* Hf₂N₂O (space group Cmc2₁): DFT (PBE) mean high-frequency relative permittivity 4.229, zero-frequency electronic refractive index (directional average) 2.057
* GaAlAs2 (space group P3m1), +1.2% biaxial strain in the (0001) plane: DFT (PBE) (remark: doubtful) mean high-frequency relative permittivity 12.62, zero-frequency electronic refractive index (directional average) 3.552
* HLiO (space group P2₁/m): DFT (LDA) mean high-frequency relative permittivity 2.724, zero-frequency electronic refractive index (directional average) 1.651; vs experiment: HLiO (P4/nmm): refractive index = 1.46 (at 589 nm)
* c-BN: DFT (LDA) mean high-frequency relative permittivity 4.560, zero-frequency electronic refractive index (directional average) 2.135, double refraction (ne − no) 0.000; vs experiment: electronic permittivity = 4.5, refractive index = 2.117 (cubic (zincblende), at 589 nm, 300 K); BN (hexagonal layered (hBN), P63/mmc): size of the birefringence = 0.9 (single crystal, at 250 nm, optically negative, imaging spectroscopic ellipsometry)
* GaN: DFT (PBEsol) mean high-frequency relative permittivity 6.059, zero-frequency electronic refractive index (directional average) 2.462; vs experiment: electronic permittivity = 5.5, refractive index = 2.6 (at 400 nm)
* MgCdZnO3 (space group Imm2): DFT (PBE) (remark: doubtful) mean high-frequency relative permittivity 5.054, zero-frequency electronic refractive index (directional average) 2.248
* ClNa: DFT (PBEsol) mean high-frequency relative permittivity 2.566, zero-frequency electronic refractive index (directional average) 1.602, double refraction (ne − no) 0.000; vs experiment: electronic permittivity = 2.3 (ClNa type), refractive index = 1.544 (halite, cubic, at 589 nm)
* BrPTi (space group P3m1), -0.5% biaxial strain in the (0001) plane: PBE+D3(BJ) (remark: doubtful) mean high-frequency relative permittivity 15.94, zero-frequency electronic refractive index (directional average) 3.993
* GeHfO₄ (space group F4̄3m): DFT (PBEsol) mean high-frequency relative permittivity 2.298, zero-frequency electronic refractive index (directional average) 1.516, double refraction (ne − no) 0.000
* Mg5Se2Te3 (space group C2/m), +2.25% shear strain between [100] and [010]: DFT (PBE) (remark: doubtful) mean high-frequency relative permittivity 8.016, zero-frequency electronic refractive index (directional average) 2.831
* delafossite CuO₂Rh (space group R3̄m), +3% biaxial strain in the (0001) plane, other dimensions held: DFT (PBEsol) (remark: doubtful) mean high-frequency relative permittivity 12.18, zero-frequency electronic refractive index (directional average) 3.489
* beta-AsF₆Na, on the lattice of NaPF6: DFT (PBEsol) mean high-frequency relative permittivity 1.806, zero-frequency electronic refractive index (directional average) 1.344, double refraction (ne − no) 0.000
* ordered In₀.₅Al₀.₅N (space group P3m1): RPBE (remark: doubtful) mean high-frequency relative permittivity 7.052, zero-frequency electronic refractive index (directional average) 2.656
* alpha-Li₃N, +3% biaxial strain in the (10-10) plane: DFT (PBE) (remark: doubtful) mean high-frequency relative permittivity 5.950
* AlGa₂N₃ (space group Imm2): DFT (r2SCAN) mean high-frequency relative permittivity 5.009, zero-frequency electronic refractive index (directional average) 2.238
* ordered CuIn₀.₅Al₀.₅O₂ (space group P2/m): DFT (PBE) (remark: doubtful) mean high-frequency relative permittivity 5.385, zero-frequency electronic refractive index (directional average) 2.321